According to HSE06 on r²SCAN+rVV10 geometries, polar orthorhombic (Pca21) HfO2 with Te on 12.5% of the cation sites (stress-free, one quasi-random Hf28Te4O64 cell, uniform polarization reversal with the polar and spacer layers swapping roles) (remark: not checked against measurements; may be too low, as this method's own top may lie elsewhere) has a barrier height for polarization switching of 39.5 meV per formula unit.

According to rev-vdW-DF2, Mo(C$_{6}$H$_{6}$)$_{2}$ on the bare ruthenium (0001) surface (intact molecule, surface coverage 0.99 nm^-2) (remark: partly dissociated, with a bond stretched by over 18%; at best metastable, as a reacted form is lower in r2SCAN+rVV10) has a shortest bond from adsorbate Mo to surface Ru of 2.41 angstrom.

According to ωB97M-V/C-PCM//B3LYP-D4 with no outer waters and a literature proton hydration energy, the equilibrium C$_{4}$H$_{5}$O$_{4}$⁻(aq) ⇌ C$_{4}$H$_{4}$O$_{4}$²⁻(aq) + H⁺(aq) (ligand, in any protonation state: succinate) (remark: the same calculation in ωB97M-V/SMD missed its lab check) has an acid dissociation constant (pKa) at 25 °C of 11.5.

According to RPBE//rev-vdW-DF2, the (201) surface of IrSi (Pnma) (outer planes as cut: Ir/IrSi/IrSi/Ir at depths of 0.0/0.2/1.2/1.5 Å, axes: 5.6 × 3.3 × 6.3 Å) (remark: not checked against measurements) has a workfunction of 4.5 eV. As measured, IrSi (Pnma) has a work function of 5.08 eV (photoemission in UHV).

According to PBE0-D3(BJ)//ωB97X-D3(BJ), gas-phase dissociative attachment (e + Pt(PF$_{3}$)$_{3}$ → PF$_{3}$⁻ + Pt(PF$_{3}$)$_{2}$) (remark: not checked against measurements) has a thermochemical threshold E$_{th}$(0 K) of 1.66 eV.

According to r²SCAN+rVV10, initially bare Si0.5Ge0.5(100), with buckled dimers (p(2×2)), after adsorbing 3.3 Br per nm² (1.23 nm² surface cell) (remark: one random arrangement of the alloy; this method missed its lab check on level shifts) has a valence band maximum of the slab's upper half relative to vacuum of -5.78 eV and a local LUMO energy in the slab's upper half (vacuum level as zero) of -5.21 eV.

According to transition-state theory on ωB97M-V//r²SCAN+rVV10, butanal adsorbed on methyl-terminated amorphous SiO$_{2}$ with residual OH (2.8 Si-CH$_{3}$ and 1.4 OH per nm²), a model of SiOCH (1.45 nm² supercell) (remark: not checked against measurements; one patch of a glass that a learned potential made; the slab may have a lower form) has an Arrhenius activation energy of molecular desorption at 250 °C of 0.76 eV, a log10 of the first-order rate constant for molecular desorption in s⁻¹ at 150 °C of 8.3, a log10 of the first-order rate constant for molecular desorption in s⁻¹ at 250 °C of 10.1, a log10 of the first-order rate constant for molecular desorption in s⁻¹ at 350 °C of 11.2 and a log10 of the first-order rate constant for molecular desorption in s⁻¹ at 450 °C of 12.1.

According to r²SCAN + harmonic transition-state theory, near-interface N vacancy in Al$_{2}$O$_{3}$/GaN(0001) (1.5 Å into the GaN from interface 1, the Ga face, (0001), of GaN against Al2O3, total charge +1, reaction: the N vacancy + H2 → 2 H on its cations) (remark: one path at one site in one model; only H's modes are counted; no tunnelling; not checked against measurements) has a KIE (k$_{H}$/k$_{D}$) of the forward reaction at 125 °C of 3.1, a KIE (k$_{H}$/k$_{D}$) of the forward reaction at 400 °C of 2.4, a H/D KIE for the reverse step at 125 °C of 1.5 and a H/D KIE for the reverse step at 400 °C of 1.4.

At the rev-vdW-DF2//r²SCAN+rVV10 level, the reaction AlH2* + F* → Al vacancy + AlH2F(g) at a top Al atom (originally bonded to 4 F and 2 O) on amorphous AlOF (in a rebuilt form of the surface, 1.39 nm² cell) (remark: not checked against measurements; a state may be metastable; one site of one small amorphous model) shows an etch product desorption energy of 4.03 eV.

At the r²SCAN+rVV10 level, initially bare NiSi(010), in the setting Pnma, whose b is the shortest axis, after adsorbing 21.3 H per nm² (1.13 nm² cell) (remark: a rebuilt layer, which a real surface needn't reach; the starting surface has a lower form) shows a ⟨q$_{Bader}$⟩ before modification, surface Ni sites taking up 1 added H of -0.44 e, an average Bader charge on surface Ni atoms with 1 added H, after surface modification of -0.44 e, a mean interatomic distance, prior to modification, along the Ni–Si back bonds that stay intact, for surface Ni binding 1 added H of 2.380 angstrom and an average length of the unbroken Ni–Si back bonds after surface modification, for surface Ni atoms with 1 added H attached of 2.306 angstrom.

At the rev-vdW-DF2 level, a 5-layer stack of MoS2 in AbA BcB CaC AcA CaC stacking (stacking listed bottom to top, anions in uppercase) (remark: not checked against measurements) shows a lattice const. (fixed to the 1L value) of 3.163 angstrom, an areal binding energy per interlayer interface of 22.72 meV Å⁻², an electrostatic potential offset between vacuum plateaus (top minus bottom) of -126.3 mV and an OOP 2D polarization (positive when pointing up) of -1.118 pC/m.

According to r²SCAN+rVV10, triethylaluminium adsorbed on a full inhibitor layer of (dimethylamino)trimethylsilane (bound by SiMe3(NMe2) → SiC5H14N* + ½ H2; 2.0 per nm²) on clean Mo(110) (1.54 nm² supercell) (remark: the inhibitors move aside, over an unknown barrier) has a minimum interatomic distance between Al of the adsorbed molecule and Mo of the substrate surface of 2.72 angstrom, a height of the precursor's Al relative to the undisturbed layer's topmost non-H atom of -2.5 angstrom and a Q$_{Bader}$(adsorbate) of -0.40 e.

According to HSE06, the Mo$_{i}$ defect in zinc blende aluminum antimonide has a shortest Mo–Al separation, defect charge +2 of 2.68 angstrom and a shortest Mo–Al separation, defect charge +1 of 2.63 angstrom.

According to PBE0-D3(BJ), the gas-phase reaction MoOBr4 → MoOBr3 + Br has a bond dissociation energy at 298 K (as an enthalpy) of 133.9 kJ/mol and a ΔS$_{rxn}$ at 298 K and 1 bar of 155 J/(mol K).

At the rev-vdW-DF2 + harmonic transition-state theory level, outward diffusion of C at the Ru/Si-terminated CsCl-type RuSi(110) surface (θ_C = 1.4 nm⁻², IS: lowest subsurface minimum at depth ≤ 2.15 Å, FS: lowest on-surface minimum) (remark: not checked against measurements) shows a log10 of the rate coefficient in 1/s at 200 °C of 11.3, a log10 of the rate coefficient in 1/s at 300 °C of 11.7 and a log10 of the rate coefficient in 1/s at 400 °C of 11.9.

According to r²SCAN+rVV10, polar orthorhombic (Pca21) HfO2 ((111) film at +2% biaxial strain, single domain, axis 1 the long one and 3 along the polarization as counted from fluorite) (remark: not checked against measurements) has an e$_{33}$ of -1.41 C/m2, an e$_{31}$ of -2.45 C/m2, an e$_{32}$ of -1.63 C/m2, an e$_{15}$ of -0.43 C/m2 and an e$_{24}$ of 0.63 C/m2.

According to HSE06 ΔSCF on r²SCAN geometries, a random atom in melt-quenched amorphous InGaZnO$_{4}$ (quench rate 270 K/ps) (undefected) (remark: not checked against measurements; a learned potential made the glass) has a Zn 2p binding energy shift scatter (1σ, 16 sites) of 0.29 eV.

According to r²SCAN+rVV10, the etch step (*Si)2(*SiH)SiH + F2(g) → (*Si)(*SiH)SiHF + *SiF (F2 breaking the Si-Si back bond) on Si(100)-(2×1) slab fully H-capped at the dimers, one H per dimer atom (1.18 nm² surface cell) has a length of the new Si-F bond in the product (shorter of two) of 1.60 Å and a length of the new Si-F bond in the product (longer of two) of 1.63 Å.

According to r2SCAN, a Ga atom (bonded to 4 O at 1.82 to 1.89 Å) (the lower in coupling of 2 such) in amorphous form of Ga$_{2}$O$_{3}$ (defect-free, melt-quenched sample 3) (remark: such values missed their lab check; a learned potential made the glass) has a ⁷¹Ga NMR quadrupolar coupling parameter C_Q of -17.4 MHz and an asymmetry parameter η of the electric field gradient tensor of 0.80.

At the ωB97X-D3(BJ) level, gaseous GaMe(NHtBu)⁺ (singlet, cation of: (tert-butylamido)(methyl)gallium) shows a central atom–ligand distance d(Ga–C) of 1.905 angstrom, a gallium–nitrogen distance of 1.753 angstrom and a C–Ga–N angle of 178 deg.

According to harmonic transition-state theory on r²SCAN+rVV10//rev-vdW-DF2, Al(CH$_{3}$CH(CH$_{2}$)CH$_{3}$)2Cl* decomposition to Al(CH$_{3}$CH(CH$_{2}$)CH$_{3}$)2* + Cl* on the Al termination of Al$_{3}$Ta(110) (remark: the same calculation in rev-vdW-DF2 missed its lab check on barriers; a pose with a barely broken bond is lower) has a log10 k$_{fwd}$ (s⁻¹) at 200 °C of 8.1, a log10 k$_{fwd}$ (s⁻¹) at 300 °C of 8.9 and a log10 k$_{fwd}$ (s⁻¹) at 400 °C of 9.4.

At the detailed balance with unit sticking on r²SCAN+rVV10//rev-vdW-DF2 level, Ti(CH3CH(CH3)O)4 adsorbed on Al-terminated γ-TiAl(110) (remark: the same calculation in rev-vdW-DF2 missed its lab check on binding energies; the slab's lower magnetic state isn't used) shows a base-10 logarithm of the desorption rate constant in s⁻¹ at 200 °C of -14.4, a base-10 logarithm of the desorption rate constant in s⁻¹ at 300 °C of -7.8 and a base-10 logarithm of the desorption rate constant in s⁻¹ at 400 °C of -3.2.

At the r²SCAN+SOC + Boltzmann transport with a constant mean free path level, Pt$_{5}$ZnAs (P4/mmm) (cell and coordinates from the r²SCAN meta-GGA) (remark: the same calculation in r2SCAN missed its lab check) shows a Hall carrier density at 295 K from the absolute value of the average Hall coefficient of 1.01 ×10²² cm⁻³ and a ratio of Hall mobility to mean free path (in nm) at 295 K of 3.69 cm²/Vs.

According to transition-state theory on r²SCAN+rVV10, the reaction [C2H3O2]* + Ru(tmm)(CO)3 → [C2H3O2]Ru(tmm)(CO)2* + CO (Ru(tmm)(CO)3 = tricarbonyl(trimethylenemethane)ruthenium) at a full inhibitor layer of acetic acid (bound by AcOH + OH* → C2H3O2* + H2O; 3.9 per nm²), less one molecule per cell, on amorphous Ta2O5 with 4.7 OH per nm² (1.27 nm² cell, gas at 10 Pa) (remark: not checked against measurements; from a constrained structure, not a true saddle; one patch of a glass that a learned potential made; the slab has a lower form; with estimated vibrations) has a log10 of the site-normalized net reaction rate in s⁻¹ at 150 °C, with competing channels neglected of -10.3, a log10 of the site-normalized net reaction rate in s⁻¹ at 250 °C, with competing channels neglected of -8.5 and a log10 of the site-normalized net reaction rate in s⁻¹ at 350 °C, with competing channels neglected of -7.3.

At the B2GP-PLYP-D3(BJ)//ωB97X-D3(BJ) level, the dissociation of AsH$_{2}$ into AsH and H in the gas phase (remark: not checked against measurements) shows a D_0 of 2.85 eV.

According to r2SCAN, the H_O substitutional defect in the TiN(001)/m-ZrO$_{2}$(010)/TiN(001) heterostructure with 5.5 O/nm² in excess (interface 1, 2.0 Å from the electrode's outermost plane, site bonded to 1 Ti and 2 Zr, 9.2×10¹³ /cm²) (remark: one site in one model; the defect moves or rebonds away from this site; includes another atom's leaving its site; includes a wider rearrangement of the stack; only its sign was checked against measurements) has a ΔSBH for electrons (positive = increase in effective work function) of -0.07 eV.

According to optB88-vdW//rev-vdW-DF2, (111)-oriented Al$_{3}$Sc with Al(N(CH$_{3}$)$_{2}$)2I adsorbed on its Al/Sc-terminated surface (remark: the same calculation in rev-vdW-DF2 missed its lab check on binding energies; some starts fell apart, so it may be short-lived) has a ΔG$_{ads}$ (harmonic approximation, 200 °C, 10 Pa) of -0.71 eV, a ΔG$_{ads}$ (harmonic approximation, 300 °C, 10 Pa) of -0.39 eV and a ΔG$_{ads}$ (harmonic approximation, 400 °C, 10 Pa) of -0.07 eV.

According to B2GP-PLYP-D3(BJ)//ωB97X-D3(BJ), the gas-phase dissociation SiI(OMe)3 → Si(OMe)3 + I (remark: not checked against measurements) has a D_0 of 3.60 eV.

According to r²SCAN on r²SCAN+rVV10 geometries, a substrate-free film of 10 cation layers cut parallel to (11$\bar{2}$0) from a wurtzite-type GaN crystal (P63mc) (3 HF adsorbed on each surface per 29 Å² cell) (remark: not checked against measurements; some molecules are loosely bound and turn easily; sensitive to the arrangement of H) has an absolute vacuum-level difference between the two surfaces of 1.27 eV.

At the HSE06 level, the Fe$_{C}$ defect in cubic diamond (carbon) shows a shortest Fe–C separation, defect charge +1 of 1.73 angstrom, an off-center displacement of Fe (charge state +1) of 0.04 angstrom, a shortest Fe–C separation, defect charge 0 of 1.72 angstrom, an off-center displacement of Fe (charge state 0) of 0.01 angstrom, a shortest Fe–C separation, defect charge -1 of 1.74 angstrom and an off-center displacement of Fe (charge state -1) of 0.10 angstrom.

According to ωB97M-V//ωB97X-D3(BJ), gaseous BH(NMe2)⁻ (anion of: (dimethylamido)hydridoboron) (remark: the ion is at best metastable) has a ground state multiplicity M of 1.

According to PBEsol + Boltzmann transport, CsCl-type RhAl(110) surface with an annealed, randomly deposited O coverage of 4.0 nm⁻² (averaged over 2 configurations, surface cell area 100 Å²) (remark: the same calculation in r2SCAN missed its lab check on pure metals; a wider cell would probably scatter more) has a complement of the specularity parameter, 1 - p (0 for specular scattering) of 0.515, a current-direction-averaged slope of film resistivity versus inverse thickness per surface, thick-film limit of 14.27 μΩ cm nm, a resistivity increase due to surface scattering times film thickness, per surface, for thick films carrying current along [001] of 19.19 μΩ cm nm and a resistivity increase due to surface scattering times film thickness, per surface, for thick films carrying current along [1$\bar{1}$0] of 9.35 μΩ cm nm.